1. PtSe6SnV (Cm, monoclinic): optB86b-vdW (remark: doubtful: it includes the strain energy of another functional's geometry) E_f -0.42 eV/atom
2. Lu4S (R-3m, rhombohedral): PBEsol (remark: without LO-TO splitting) highest Γ-point phonon frequency 311 cm^-1
3. MoW3S4Se4 (P1): rVV10 maximum phonon frequency at Γ (simulation cell) 399.9 cm^-1, E_mix (ref. MoSSe and WSSe, both Cm) -1.78 meV per atom
4. GeMg6O8 (Fm-3m, cubic): r2SCAN average volume per atom 9.8 A^3/atom
5. mercury(II) sulfide (P4_2/mnm, tetragonal): HSE06 average volume per atom 27.2 A^3/atom; vs experiment: HgS (F-43m): volume 25.05 Å³/atom (diffraction)
6. GePdTe (Pmn2_1, orthorhombic): r2SCAN bulk resistivity at room temperature 32.3 micro-ohm cm
7. B19 AuCd: PET-MAD-S 1.6 (machine-learned potential) average volume per atom 18.8 A^3/atom; vs experiment: volume 18.27 Å³/atom (diffraction)
8. Au3PdTa2 (P4mm, tetragonal): HSE06 N(E) within ~0.2 eV of EF 0.393 states/eV per atom
9. CoNi2Pd (R3m, rhombohedral), -1.2% (0001) biaxial strain: EAM (force field) average volume per atom 12.0 A^3/atom
10. Na2NiPd2Se4 (Fmmm, orthorhombic): r2SCAN+rVV10 E_mix (ref. Na2Pd3Se4 and Na2Ni3Se4, both Fmmm) 0.160 meV per atom
11. CdHgSSe (P6_3mc, hexagonal), in the HgZnSSe lattice: PET-OMat-S (machine-learned potential) (remark: without LO-TO splitting) highest Γ-point phonon frequency 307 cm^-1
12. Al3InP2Sb2 (Cm, monoclinic), -2% (001) biaxial strain: HSE06 maximum first-shell Al–neighbour separation r_max 2.679 angstrom, out-of-plane strain ε⊥ for the (001) orientation 1.635 %
13. Ga6P2As3Sb (P-4m2): PET-OMAD-S+D3(BJ) (machine-learned potential) lowest zone-centre optic mode frequency (negative when imaginary) 45.51 cm^-1
14. Au2CdTi (Fm-3m, cubic): PBEsol N(E) within ~0.2 eV of EF 0.565 states/eV per atom, Fermi-surface average of vF 4.682 10⁵ m/s
15. MgZn3S2Te2 (C2), +0.8% uniaxial strain along [100]: GLLB-SC calculated energy gap 2.80 eV
16. Ir2TiWY (I-4m2, tetragonal): PET-OMat-S (machine-learned potential) E_f -0.58 eV/atom
17. Ge4PbSi3 (Pm, monoclinic): LAK (remark: doubtful: it includes the strain energy of another functional's geometry) E_f 0.18 eV/atom
18. GaMgNi2 (P4/mmm, tetragonal), in the MgPt2Ga lattice: r2SCAN lowest zone-centre optic mode frequency (negative when imaginary) 58.05 cm^-1
19. Al2YZn2 (I4/mmm, tetragonal): LDA N(E) within ~0.2 eV of EF 0.269 states/eV per atom
20. Fe3GaSi2 (P6/mmm, hexagonal): HSE06 magnetic moment 0.00 Bohr magnetons per atom
21. Cu2S4SiSr (I-42m, tetragonal): r2SCAN+D3(BJ)-ATM average volume per atom 19.4 A^3/atom
22. Al4Ga2NiY (P4/mmm, tetragonal): SCAN+rVV10 average volume per atom 16.9 A^3/atom
23. Ti3Pt (Pm-3n), +1% biaxial strain in the (111) plane: MS-B86bl average volume per atom 16.0 A^3/atom; vs experiment: unstrained Ti3Pt (Pm-3n): volume 15.91 Å³/atom (diffraction)
24. Mg2Cd3SSe4 (Imm2): LDA (remark: doubtful: it includes the strain energy of another functional's geometry) E_f -0.83 eV/atom